Calculated properties

Measurements on Cd0.5Zn0.5Se (alloy, F-43m) find a band gap of 2.1 eV (experimental value quoted from Adachi's 2009 compilation). At the GLLB-SC level, ordered Cd₀.₅Zn₀.₅Se (Cm) shows a calculated energy gap of 1.8 eV.